Computed values

ordered Hg0.5Zn0.5S0.375Te0.625 (space group P3m1), uniaxial [1-100] strain of +1.2% by DFT-PBEsol → computed band gap 0.0 eV
Sn2GeSe6 (space group P-31m), (0001) in-plane biaxial strain of +2.4% by r2SCAN0 → computed band gap 1.8 eV
Hf2GeSiO8 (space group Imm2) by HSE06@PBE → computed band gap 4.3 eV
GaP, (001) in-plane biaxial strain of -3% by GW (G0W0@PBE) → computed band gap 1.9 eV; vs experiment: GaP (F-43m): band gap = 2.3 eV (p-type)
zinc blende BeO, (111) in-plane biaxial strain of -0.8% by GW (G0W0@PBE) → computed band gap 9.4 eV; vs experiment: unstrained BeO (P63mc): band gap = 10.4 eV
YScN2 (space group P3m1), +3% uniaxial strain along [0001] by DFT-HSE06 → computed band gap 0.9 eV
CaGa2ZrO6 (space group R32) by DFT-PBEsol → computed band gap 3.5 eV
GaInO3 (space group R32), uniaxial [0001] strain of +0.75% by AM05 → computed band gap 1.6 eV; vs experiment: unstrained GaInO3 (β-Ga2O3 type, C2/m): band gap = 3.3 eV (approximate)
α-Sn (space group Fd-3m), (001) in-plane biaxial strain of -0.5% by DFT-PBE → computed band gap 0.0 eV; vs experiment: unstrained Sn (α, Fd-3m): band gap = 0.0 eV (0 K)
Mg2ZnCl6 (space group C2/m) by PBE0@PBE → computed band gap 6.9 eV
YTaO4 (space group P-4m2) by DFT-HSE06 → computed band gap 3.9 eV; vs experiment: YTaO4 (P2/c): band gap = 5.1 eV (powder, absorption edge and luminescence excitation)
ordered Cd0.5Zn0.5O (space group P3m1) by TASK → computed band gap 1.2 eV
Na2LiClBr2 (space group P3m1), (0001) in-plane biaxial strain of -3% by PBE+D3 → computed band gap 4.2 eV
GaPNSb (space group P3m1) by DFT-PBE → computed band gap 0.0 eV
PbZnI4 (space group P3m1), +2.4% biaxial strain in the (0001) plane, other dimensions held by HSE06@PBE → computed band gap 2.1 eV
Al2BiAs (space group P-4m2), at the lattice parameters of Al2SbAs by DFT-r2SCAN → computed band gap 0.7 eV
Li2Pb2Mg2O5 (space group P-3m1) by DFT-PBE → computed band gap 0.3 eV
PbTi2SnO6 (space group P4/mmm) by DFT-PBE → computed band gap 1.0 eV
Sr2PbHfO6 (space group P4/mmm) by DFT-PBEsol (remark: doubtful) → computed band gap 0.7 eV
TiO2 (space group P6222), (11-20) in-plane biaxial strain of -3% by DFT-HSE06 → computed band gap 5.1 eV; vs experiment: unstrained TiO2 (phase not stated): band gap = 3.0 eV (bulk)
ordered Mg1.5Zn1.5Al2N4 (space group C2), uniaxial [010] strain of -1.5% by HSE06@PBE → computed band gap 3.2 eV
rock salt LiI by GW (G0W0@PBE) → computed band gap 6.1 eV; vs experiment: band gap = 6.1 eV (rock salt, mostly low-temperature values)
ordered KTa0.5Nb0.5O3 (space group P4/mmm), pressurized to 10 GPa by HSE06@PBE → computed band gap 3.5 eV; vs experiment: KTa0.5Nb0.5O3 (alloy) at ambient pressure: band gap = 3.6 eV
ordered In0.5Ga0.5N (space group P3m1), pressurized to 3 GPa by PBE0@PBE → computed band gap 2.1 eV; vs experiment: In0.5Ga0.5N (alloy, wurtzite, P63mc): band gap = 1.75 eV (film, 295 K, optical absorption)